{"formula": "Hf-Ta-Ir compound Hf2TaIr", "sg": "#123", "case": "substitutional nickel on the iridium site (Ni_Ir), 1 in every 8 substituted", "xc": "r²SCAN", "ΔE_sub [eV]": 1.2}
{"formula": "Al2SiSe", "sg": "#122", "case": "substitutional arsenic on the silicon site (As_Si), 1 in every 8 substituted", "xc": "r²SCAN+SOC", "ΔE_sub [eV]": -0.4}
{"formula": "MgCuP", "sg": "F-43m", "case": "(110) surface, 8.2 Å film", "xc": "DFT-LDA", "electron affinity (EA) [eV]": 3.6}
{"formula": "Mg-Ir-Li-Zn compound Mg2Ir2LiZn3", "sg": "#21", "xc": "PET-OMAD-S (machine-learned potential)", "ΔH_f [eV atom⁻¹]": -0.3}
{"formula": "W-Mo compound W5Mo4", "sg": "#139", "xc": "GGA-PBEsol", "D(E) averaged from about 0.2 eV below to about 0.2 eV above E_F [states/eV per atom]": 0.530}
{"formula": "Ba-Y-Pt compound BaYPt2", "sg": "#123", "case": "(1 1 0) facet, 7.5 Å thin film", "xc": "r²SCAN", "⟨d_NN⟩ [Å]": 2.978, "film thickness (nucleus to nucleus) [Å]": 5.863, "smallest interatomic separation [Å]": 2.834}
{"formula": "calcium magnesium oxide (Ca3MgO4)", "sg": "#47", "case": "neutral magnesium self-interstitial (Mg_i), 32-atom simulation cell, with respect to the elemental phases", "xc": "WC", "remark": "doubtful: it includes the strain energy of another functional's geometry", "formation enthalpy [eV]": 5.0}
{"formula": "CuAg3Zn2Si2S8", "sg": "#1", "xc": "r²SCAN", "calculated band-gap energy [eV]": 1.7}
{"formula": "ordered Sr2Al2.5Ga0.5", "sg": "#38", "xc": "GGA-PBEsol", "D(E) averaged from about 0.4 eV below to about 0.4 eV above E_F [states/eV per atom]": 0.697, "G_H [GPa]": 23.07, "VRH Young's modulus [GPa]": 57.20, "Γ-point frequency of the computational cell's topmost phonon branch [1/cm]": 332.4, "ν_VRH": 0.240, "speed of sound (longitudinal, polycrystalline) [km s⁻¹]": 4.602}
{"formula": "actinium cobalt chloride (Ac4CoCl5)", "sg": "#12", "case": "neutral actinium self-interstitial (Ac_i), simulation box of 30 atoms", "xc": "GGA-PBEsol", "remark": "doubtful", "net spin magnetization integrated over the cell [μ_B]": 0.681}
{"formula": "Pd-Ag-Sn compound Pd3Ag2Sn", "sg": "#65", "xc": "r²SCAN", "lattice parameter a [Å]": 4.290, "unit-cell parameter b [Å]": 12.47, "unit cell dimension c [Å]": 3.707, "density [g/cc]": 10.95, "⟨d_NN⟩ [Å]": 2.759, "smallest interatomic separation [Å]": 2.711}
{"formula": "Ba-Pd-Cu compound Ba8Pd3Cu", "sg": "#166", "case": "substitutional indium on the palladium site (In_Pd), 1 in every 6 substituted", "xc": "r²SCAN", "ΔE_sub [eV]": 1.1}
{"formula": "Co-Pt-Ni compound Co4PtNi", "sg": "#191", "xc": "PET-OMat-S (machine-learned potential)", "C44 [GPa]": 38.52, "ν_VRH": 0.333, "speed of sound (longitudinal, polycrystalline) [km s⁻¹]": 5.024, "polycrystalline transverse sound velocity [km s⁻¹]": 2.515, "Debye characteristic temperature from elastic data [K]": 368.0}
{"formula": "Mg2CdS2Se", "sg": "Cmc21", "case": "Be substituting for Mg, 1 in 12", "xc": "HSE", "ΔE_sub [eV]": 1.3}
{"formula": "Fe-Pt-Pd compound Fe4Pt2Pd3", "sg": "#12", "xc": "DFT-LDA", "remark": "doubtful: it includes the strain energy of another functional's geometry", "ΔH_f [eV atom⁻¹]": 0.0}
{"formula": "barium silver chromium telluride (BaAgCrTe3)", "sg": "#11", "xc": "MACE-MPA-0 (machine-learned potential)", "mean atomic volume [Å3/atom]": 30}
{"formula": "LiScTi2O6", "sg": "Pmc21", "case": "neutral Li vacancy, 40-atom cell, from the pure elements", "xc": "MACE-MPA-0 (machine-learned potential)", "formation enthalpy [eV]": 3.6}
{"formula": "Sr2Ca3Pd2", "sg": "P-1", "xc": "HSE", "calculated band-gap energy [eV]": 0.0}
{"formula": "(11-20)-oriented Y3AsS2 surface", "sg": "#164", "case": "3.9 Å thin film", "xc": "HSE", "remark": "doubtful", "D(E) averaged from about 0.2 eV below to about 0.2 eV above E_F [states/eV per atom]": 0.540}
{"formula": "(1 1 1)-oriented L12 titanium trialuminide surface", "case": "9.1 Å thin film", "xc": "r²SCAN+rVV10", "D(E) averaged from about 0.2 eV below to about 0.2 eV above E_F [states/eV per atom]": 0.370}
{"formula": "barium manganese tungsten oxide (BaMnWO6)", "sg": "#149", "case": "(11-20) facet, 5.1 Å thin film", "xc": "LDA+U", "total magnetic moment per atom [μB/atom]": 0.3}
{"formula": "BaIr2GaSn", "sg": "P4/nmm", "case": "neutral Ga vacancy, 30-atom cell", "xc": "r²SCAN", "mean radial shift ⟨Δr⟩ of the defect's first neighbours (negative if inward) [Å]": 0.177, "maximum displacement of a host atom from its unrelaxed position [Å]": 0.186}
{"formula": "(0 0 1)-oriented trirutile WV2O6 surface", "case": "17.2 Å thin film", "xc": "LDA+U", "D(E) averaged from about 0.2 eV below to about 0.2 eV above E_F [states/eV per atom]": 0.189, "largest on-site spin moment [μ_B]": 1.715}
{"formula": "Ba2Cu2Cd2S5", "sg": "C2/m", "case": "(100) surface, 13.2 Å film", "xc": "r²SCAN+SOC", "calculated band-gap energy [eV]": 1.4, "measured": "bulk Ba2Cu2Cd2S5 (C2/m): band gap 2.21 eV (UV-vis diffuse reflectance)"}